First-principles data

Crystal, Symmetry, Case, Theory, Theoretical electronic band gap [eV], experiment
O₇Os₂Sb₂, Fd3̄m, -, HSE06, 0.33, -
AlAsB₂P₂, P3m1, -, GW (G0W0@PBE), 1.33, -
C₃GeSi₃Sn, P3m1, -1% uniaxial strain along [1-100], PBEsol, 0.00, -
Al₆CuIr, P6̄m2, at 1.5 GPa, optB88-vdW, 0.00, -
HfWSi, Ima2, -, LAK, 0.00, -
CGe₂Pb₂Ta, P3m1, at 0.5 GPa, SCAN, 0.00, -
AlBP₂, P4̄m2, -, PBE, 0.72, -
4H-SiC, P63mc, +1.2% biaxial strain in the (0001) plane, HSE06@PBE, 3.16, "unstrained SiC (4H polytype, P63mc): band gap = 3.26 eV"
NbPtS₄, P2/m, -, r2SCAN+rVV10, 0.00, -
Au₂Ni₃Sn₂, C2/m, -1.5% uniaxial strain along [001], PBE, 0.00, -
Ba₂O₆TiZr, P4/mmm, +2% uniaxial strain along [001], r²SCAN, 2.66, "unstrained Ba2O6TiZr (alloy, Pm-3m): band gap = 3.3 eV (diffuse reflectance)"
InP3O9, Cc, -1.5% biaxial strain in the (001) plane, HSE06@PBE, 6.73, unstrained InP3O9 (phase not stated): band gap = 5.6 eV
GeO₄Si, Cmmm, on the lattice of SnSiO4, GW (G0W0@PBE), 2.91, -
NbWO4, P-6m2, "+1.5% biaxial strain in the (0001) plane, other dimensions held", r2SCAN+D3(BJ), 0.00, -
Hf₂O₈TiV, Cm, -1% biaxial strain in the (100) plane, PBEsol, 0.00, -
zinc silicon nitride, R3̄m, -, PBE, 2.30, -
Al₅InSb₆, Pmm2, -, HSE06@PBE, 1.63, -
AlInSb₂, P4̄m2, +2.4% uniaxial strain along [001], PBE+D4, 0.42, -
beta-gallium nitride, -, -, HSE06, 2.77, band gap = 3.3 eV (cubic)
zinc metastannate, Pnma, -, HSE06, 3.06, ZnSnO3 (phase not stated): band gap = 3.5 eV (1e+20 carriers per cm³)
cadmium metaarsenate, P3̄1m, -0.75% biaxial strain in the (0001) plane, HSE06@PBE, 4.08, -
zinc blende ZnS, F4̄3m, at 4 GPa, GW (G0W0@PBE), 3.35, "ZnS (zincblende, F-43m) at ambient pressure: band gap = 3.85 eV (19 K, measured value quoted from literature)"
ZnAl2GeO6, P-6m2, -, rev-vdW-DF2, 0.00, -
Nb₂O₉Pb₃Sn, P3̄m1, -, PBE0, 2.77, -
Mo₄Si₁₀V, I4/mmm, -, LDA, 0.00, -
TiSF2, P4/mmm, on the lattice of HfSF2, HSE06, 0.65, -
Hg₆SSe₅, Cm, on the lattice of Cd6SSe5, PBE, 0.00, -
Ge₃PbTe₄, Cm, -, WC, 0.56, -
AsBiRb₆, P4/mmm, at 1.5 GPa, PBE, 0.26, -
AlLa₂O₆Sc, P4/mmm, -, r²SCAN, 3.42, -
Sr2ZrTiO6, I4/m, -, HSEsol, 4.19, -
CoIrNiSi₆, I4mm, +1.5% biaxial strain in the (001) plane, PBE, 0.00, -